{"formula": "CaAgSb", "sg": "No. 62", "case": "(001) biaxial strain, ε = +0.5%", "xc": "r2SCAN+D4+SOC", "strain energy E_s [meV atom⁻¹]": 0.355, "average in-plane normal stress (+ tensile, − compressive) [GPa]": 0.455}
{"formula": "Pt3Si", "sg": "C2/m", "case": "-3% biaxial strain in the (100) plane", "xc": "PET-OMat-S (machine-learned potential)", "strain energy E_s [meV atom⁻¹]": 20.95, "average in-plane normal stress (+ tensile, − compressive) [GPa]": -6.818}
{"formula": "Ba₂GaO₃Br", "sg": "No. 129", "xc": "r2SCAN", "cell volume per atom [Å3/atom]": 19}
{"formula": "Ta₂W₅", "sg": "No. 166", "xc": "HSE06", "formation energy per atom [eV atom⁻¹]": -0.1}
{"formula": "Cs₃RhH₆", "sg": "No. 225", "xc": "optB88-vdW", "remark": "doubtful: it includes the strain energy of another functional's geometry", "formation energy per atom [eV atom⁻¹]": -0.5}
{"formula": "silica (SiO₂)", "sg": "No. 1", "xc": "SevenNet-0 (machine-learned potential)", "cell volume per atom [Å3/atom]": 17, "experiment": "volume 14.74 Å³/atom (diffraction)"}
{"formula": "CoNi₅", "sg": "No. 10", "xc": "SevenNet-l3i5 (machine-learned potential)", "cell volume per atom [Å3/atom]": 11}
{"formula": "CaPS₃", "sg": "No. 148", "case": "ε_[11̄00] = +1.5%, uniaxial", "xc": "HSE06+D3", "calculated energy gap [eV]": 3.9}
{"formula": "sphalerite-type cadmium selenide", "xc": "CHGNet 0.3.0 (machine-learned potential)", "Hill shear modulus [GPa]": 13.63, "Young's modulus E in the Hill approximation [GPa]": 37.50, "elastic constant C11 [GPa]": 62.50, "elastic constant C12 [GPa]": 43.96, "elastic constant C44 [GPa]": 17.65, "VRH Poisson's ratio": 0.375, "experiment": "CdSe (F-43m): Young's modulus 53 GPa (film, on GaSb (211)B substrate, nanoindentation); CdSe (P63mc): shear modulus 15.3 GPa, Poisson's ratio 0.37"}
{"formula": "molybdenum monoarsenide (MoAs)", "sg": "No. 63", "xc": "r2SCAN+SOC", "DOS near E_F (about ±0.4 eV) [states/eV per atom]": 0.640}
{"formula": "vacancy-ordered double perovskite rubidium hexachlorostannate", "xc": "r2SCAN", "calculated direct gap E_g,dir [eV]": 3.057, "experiment": "optical gap 4.42 eV (powder, diffuse reflectance)"}
{"formula": "Ca₂HgO₃", "sg": "No. 164", "xc": "PBEsol+D3(BJ)", "calculated direct gap E_g,dir [eV]": 1.847}
{"formula": "SrPbCu₄O₆", "sg": "No. 12", "case": "ε_[100] = -3%, uniaxial", "xc": "PBEsol", "strain energy E_s [meV atom⁻¹]": 8.054, "applied uniaxial stress (σ > 0 for tension) [GPa]": -6.522}
{"formula": "U2N2Se", "sg": "P-3m1", "xc": "AM05", "net magnetization [μ_B/atom]": 0.5}
{"formula": "ZrNbCAs", "sg": "No. 164", "case": "P3̄m1 atomic arrangement with 15% mixed pairs", "xc": "r2SCAN-L", "DOS near E_F (about ±0.4 eV) [states/eV per atom]": 0.369}
{"formula": "NaCdPS₄", "sg": "No. 82", "xc": "LDA", "calculated energy gap [eV]": 2.5}
{"formula": "Be₃HgS₄", "sg": "No. 215", "case": "in the Be₃HgSe₄ lattice", "xc": "HSE06", "⟨d_NN⟩ [Å]": 2.317, "mean distance between the sulfur site and the 4 closest atoms [Å]": 2.352}
{"formula": "NbWAl₆", "sg": "No. 65", "xc": "HSE06", "DOS near E_F (about ±0.4 eV) [states/eV per atom]": 0.273}
{"formula": "Ca2CrVO6", "sg": "C2/m", "xc": "MACE-MPA-0+D3(BJ) (machine-learned potential)", "cell volume per atom [Å3/atom]": 11}
{"formula": "C4N5S3", "sg": "P-1", "case": "at 1.5 GPa", "xc": "rVV10", "cell volume per atom [Å3/atom]": 13, "experiment": "C4N5S3 (P-1) at ambient pressure: volume 14.26 Å³/atom (293 K, diffraction)"}
{"formula": "Ti₅Ni₃", "sg": "No. 123", "case": "(001) biaxial strain, ε = +2.4%", "xc": "r2SCAN", "cell volume per atom [Å3/atom]": 14}
{"formula": "tetragonal barium molybdate", "xc": "evGW0@r2SCAN", "calculated direct gap E_g,dir [eV]": 6.972, "experiment": "optical gap 4.43 eV (at an unstated temperature, by optical absorption, on a single crystal)"}
{"formula": "TiFeAs", "sg": "P-62m", "xc": "PBEsol", "elastic constant C33 [GPa]": 326.0, "elastic constant C44 [GPa]": 110.7, "VRH Poisson's ratio": 0.282, "polycrystalline P-wave velocity [km s⁻¹]": 6.755, "S-wave velocity of the polycrystalline material [km s⁻¹]": 3.719, "Θ_D (elastic) [K]": 523.9}
{"formula": "MgHgZnTe₃", "sg": "No. 44", "xc": "HSE06", "calculated energy gap [eV]": 1.5}